Computed values

Compound, Space group, Case, measured, Theory, Result
Cd2HfO4, C2/m, -, -, DFT (r2SCAN), net magnetization 0.00 Bohr magnetons per atom
Cu2MgGeSeS3, Cm, -, -, DFT (r2SCAN), shear modulus G 29 GPa; Young's modulus 77 GPa
Mg4CdSe5, P3m1, -, -, "derived from AMSET without the carriers' screening of phonons (r²SCAN's bands fitted to HSE06's, with spin-orbit coupling), and from the phonons' Boltzmann equation (r²SCAN)", peak n-type ZT at 900 K with the lattice thermal conductivity scaled from 300 K 0.076
Sr2TeCl2, P-3m1, -, -, r²SCAN+rVV10, shear modulus G 18 GPa; Young's modulus 47 GPa
montroydite (mercuric oxide), Pnma, -, volume 16.07 Å³/atom (diffraction), r²SCANh, average volume per atom 16.7 Å^3/atom
Y2CTe, R-3m, temperature: 300, -, Boltzmann equation in r²SCAN, "mean fractional phonon linewidth at T = 300 K from r²SCAN Boltzmann transport calculations 2.37 %; proportion of κ_L due to wave-like phonon tunnelling at 300 K (Boltzmann equation, r2SCAN) 2.26 %"
(210) ordered Mg0.25Zn0.75O surface, Pmn21, -, -, r²SCAN+rVV10, surface formation energy 1.37 J/m2
AgP2 (silver diphosphide), P21/c, -, "thermal conductivity 1.2 W/(m K) (polycrystal, 295 K, less the electrons' part, lattice part of the measured thermal conductivity)", Boltzmann equation in r²SCAN, "proportion of κ_L due to wave-like phonon tunnelling at 300 K (Boltzmann equation, r2SCAN) 10.08 %; lattice thermal conductivity anisotropy κ_max/κ_min at 300 K (r2SCAN) 1.66; lattice thermal conductivity along the least conductive direction at 300 K (r2SCAN) 0.95 W/(m K); mean fractional phonon linewidth ⟨Γ/ω⟩ at T = 300 K from r²SCAN 3.2 %; orientation-averaged phonon thermal conductivity at 300 K from r²SCAN Boltzmann transport calculations 1.21 W/(m K)"